Calculated properties

With r2SCAN+U, we obtain for UWO6 (P4) a theoretical band gap of 2.12 eV.
Calculations on DyBiO2Cl2 (P4mm) (carriers: electrons, per-atom: 0.05) with r2SCAN yield a superconducting temperature with 0.05 electrons per atom in r2SCAN of 1.7 K, a superconducting temperature by anisotropic theory with 0.05 electrons per atom in r2SCAN of 1.7 K, an electron-phonon coupling λ with 0.05 electrons per atom in r2SCAN of 0.50 and a logarithmic mean energy of the phonons that couple with 0.05 electrons per atom in r2SCAN of 15.3 meV.
Calculations on CaAu3HgBi (R3m) with r2SCAN yield a bulk modulus of 90 GPa.
With r2SCAN+U, we obtain for Rb2FeGeO4 (I-4) a bulk modulus of 63 GPa.
Calculations on a (132)-oriented surface of CaSc3O5 (Cmcm) with r2SCAN yield a surface energy of 1.23 J/m².
With r2SCAN, we obtain for a (11-20)-oriented surface of Si5C2N4 (P31m) (remark: may be polar) a surface energy of 2.91 J/m².
With r2SCAN, we obtain for MgO (Fm-3m) a bulk modulus of 167 GPa. In experiments on it, the bulk modulus is 161.6 GPa (rocksalt, single crystal, ultrasonic resonance).
Calculations on Rb2TiTe5 (I4/mcm) with r2SCAN+rVV10 yield a density of 4.85 g/cm³, an energy above competing phases of 63 meV/atom and a cohesive energy of 3.19 eV/atom.
Calculations on a (001)-oriented surface of ZrSi2-type hafnium disilicide with r2SCAN yield a work function of 4.37 eV. In experiments on HfSi2 (Cmcm), the work function is 4.51 eV (298 K).
Calculations on AcCdIn (P63mc) with r2SCAN+rVV10 yield a formation energy of -0.58 eV per atom.
With r2SCAN, we obtain for KGeB3 (R-3m) an electronic permittivity by r2SCAN of 7.49.
Calculations on CaTm5MgS8 (Immm) with r2SCAN yield a volume of 21.0 Å³ per atom.